{"compound": "In2ZrC", "space_group": "P63/mmc", "method": "r²SCAN", "bulk modulus [GPa]": 96}
{"compound": "GeSeS", "space_group": "P4/mbm", "method": "r²SCAN", "theoretical density [g cm⁻³]": 4.848, "average distance from each atom to its closest neighbor [angstrom]": 2.453, "lattice parameter a [angstrom]": 6.026, "lattice parameter c [angstrom]": 6.930, "mean Ge-site bond distance (CN = 8) [angstrom]": 2.931, "experiment": "GeSeS (α): density = 4 g/cm³"}
{"compound": "cubic Lu-Ru-Zn compound LuRuZn₄", "space_group": "F4̄3m, no. 216", "method": "GGA-PBEsol", "formation enthalpy [eV atom⁻¹]": -0.30}
{"compound": "C2Cl4N3P", "space_group": "Cmcm", "system": "-3% uniaxial strain along [001]", "method": "HSE06+D3", "theoretical lowest direct band-gap energy E_dir [eV]": 4.973, "m_h* (harmonic average over directions) [mₑ]": 1.965, "energy relative to the unstrained structure [meV per atom]": 1.579, "stress along the uniaxial loading direction (positive for tension) [GPa]": -0.751}
{"compound": "tetragonal Mg-Hf-Au compound Mg₃HfAu₄", "space_group": "P4/mmm, no. 123", "method": "SCAN", "formation enthalpy [eV atom⁻¹]": -0.75}
{"compound": "orthorhombic SrO₂ (strontium oxide)", "space_group": "Pnma, no. 62", "system": "+0.5% biaxial strain parallel to (010)", "method": "r²SCAN", "theoretical lowest direct band-gap energy E_dir [eV]": 3.267}
{"compound": "hexagonal ordered Ti₂Sn₀.₅Si₀.₅N", "space_group": "P6̄m2, no. 187", "method": "r²SCAN", "lattice parameter a [angstrom]": 3.047, "lattice parameter c [angstrom]": 13.22, "theoretical density [g cm⁻³]": 5.722, "average distance from each atom to its closest neighbor [angstrom]": 2.270}
{"compound": "cubic Ta-Ir-Co compound TaIrCo₄", "space_group": "F4̄3m, no. 216", "method": "GGA-PBEsol", "formation enthalpy [eV atom⁻¹]": -0.21}
{"compound": "monoclinic C₄H₆", "space_group": "C2/m, no. 12", "method": "SCAN0", "theoretical energy band gap [eV]": 6.97}
{"compound": "V2Ta3Mo2C7", "space_group": "R3m", "method": "PBEsol+DMFT", "largest persistent d-electron local moment in the paramagnet [μ_B]": 0.216, "largest equal-time local magnetic moment of any d shell [μ_B]": 1.769, "quasiparticle mass enhancement factor m*/m_b": 1.141}
{"compound": "rhombohedral CsBr₃ (cesium bromide)", "space_group": "R3̄m, no. 166", "method": "DD-r2SCANH", "theoretical lowest direct band-gap energy E_dir [eV]": 5.599}
{"compound": "tetragonal YCu₂O₄ (yttrium copper oxide)", "space_group": "I4₁/a, no. 88", "method": "r²SCAN", "theoretical energy band gap [eV]": 0.00}
{"compound": "SrZrO3", "space_group": "Pnma", "system": "+1% biaxial strain in the (100) plane", "method": "GGA-PBEsol", "theoretical energy band gap [eV]": 3.68}
{"compound": "rhombohedral Mg₃Cd₄Se₇ (magnesium cadmium selenide)", "space_group": "R3m, no. 160", "method": "LDA", "m_h* (harmonic average over directions) [mₑ]": 0.253}
{"compound": "tetragonal Fe₂B (iron boride)", "space_group": "I4/mcm, no. 140", "method": "LDA", "DOS within ~0.2 eV of E_F [states/eV per atom]": 0.876, "spin polarisation of the electronic states near the Fermi level [%]": -7.17, "maximum atom-resolved spin moment [μ_B]": 1.583, "experiment": "ordered moment = 1.9 μB (tetragonal CuAl2-type, for Fe)"}
{"compound": "tetragonal TaV₂Ge₂ (tantalum vanadium germanide)", "space_group": "P4/mbm, no. 127", "system": "+2% [100] uniaxial strain", "method": "optPBE-vdW", "volume [Å3/atom]": 15.2}
{"compound": "monoclinic Hf₂TiSnTe₆S₂", "space_group": "P2/m, no. 10", "method": "SevenNet-l3i5 (machine-learned potential)", "remark": "doubtful: it includes the strain energy of another functional's geometry", "formation enthalpy [eV atom⁻¹]": -0.76}
{"compound": "trigonal TaTi₂Se₄Te₂", "space_group": "P3m1, no. 156", "system": "-2% biaxial strain parallel to (0001)", "method": "r2SCAN+D3(BJ)", "lattice parameter a [angstrom]": 3.480, "lattice parameter c [angstrom]": 20.36, "theoretical density [g cm⁻³]": 6.593, "average distance from each atom to its closest neighbor [angstrom]": 2.631, "min. Ti–1NN distance [angstrom]": 2.560, "longest Ti bond length in the first coordination shell [angstrom]": 2.572}
{"compound": "orthorhombic ordered Mg₀.₂Zn₀.₈O", "space_group": "Immm, no. 71", "method": "r²SCAN", "longest Zn bond length in the first coordination shell [angstrom]": 2.149}
{"compound": "cubic Hf-Ni-Hg compound HfNi₄Hg", "space_group": "F4̄3m, no. 216", "method": "HSE", "min. optical phonon freq. at Γ (imag. as negative) [cm^-1]": 110.8}
{"compound": "orthorhombic ordered Cd₀.₂₅Hg₀.₇₅S₀.₅Te₀.₂₅Se₀.₂₅", "space_group": "Imm2, no. 44", "system": "Imm2 ordered phase, 50% dissimilar pairs", "method": "r²SCAN", "theoretical density [g cm⁻³]": 7.021, "average distance from each atom to its closest neighbor [angstrom]": 2.625, "lattice parameter a [angstrom]": 8.702, "b lattice parameter [angstrom]": 8.715, "lattice parameter c [angstrom]": 12.29}
{"compound": "tetragonal Pb₄SnS₄Te", "space_group": "I4mm, no. 107", "system": "uniaxial [100] strain of +1%, laterally clamped", "method": "r²SCAN", "remark": "doubtful", "m_h* (harmonic average over directions) [mₑ]": 0.334}
{"compound": "orthorhombic TiSe₃ (titanium selenide)", "space_group": "Cmcm, no. 63", "method": "r²SCAN", "DOS within ~0.2 eV of E_F [states/eV per atom]": 0.068}
{"compound": "Ba2NiI", "space_group": "P21/m", "system": "on the lattice of Sr2NiI", "method": "PBEsol+DMFT", "largest persistent d-electron local moment in the paramagnet [μ_B]": 0.005, "largest equal-time local magnetic moment of any d shell [μ_B]": 0.450, "quasiparticle mass enhancement factor m*/m_b": 1.000}
{"compound": "Y4As3", "space_group": "R-3m", "system": "at 4 GPa", "method": "GGA-PBEsol", "volume [Å3/atom]": 24.4}
{"compound": "monoclinic InBiS₂ (indium bismuth sulfide)", "space_group": "P2/c, no. 13", "method": "PET-MAD-S 1.6 (machine-learned potential)", "volume [Å3/atom]": 25.3}
{"compound": "tetragonal RePd₅Si (rhenium palladium silicide)", "space_group": "P4/mmm, no. 123", "method": "r²SCAN", "magnetic moment per atom [μB/atom]": 0.46}
{"compound": "F", "space_group": "Fmmm", "system": "at 4 GPa", "method": "rev-vdW-DF2", "volume [Å3/atom]": 11.5}
{"compound": "tetragonal Ti₃Cr₂C₂N₃", "space_group": "I4mm, no. 107", "system": "at a pressure of 12 GPa", "method": "PET-OMat-S (machine-learned potential)", "volume [Å3/atom]": 9.0}
{"compound": "tetragonal La-Ni-In compound La₂Ni₂In", "space_group": "P4/mbm, no. 127", "system": "+2.4% biaxial strain parallel to (100)", "method": "r²SCAN", "DOS within ~0.2 eV of E_F [states/eV per atom]": 0.714, "energy relative to the unstrained structure [meV per atom]": 6.206, "half-trace of the in-plane stress tensor (compression negative) [GPa]": 1.844}
{"compound": "trigonal Hg₆S₄SeTe", "space_group": "P3m1, no. 156", "system": "-2% [112̄0] uniaxial strain", "method": "GGA-PBEsol", "theoretical energy band gap [eV]": 0.00}
{"compound": "orthorhombic LaInO₃", "space_group": "Pnma, no. 62", "method": "r²SCAN", "m_h* (harmonic average over directions) [mₑ]": 1.050}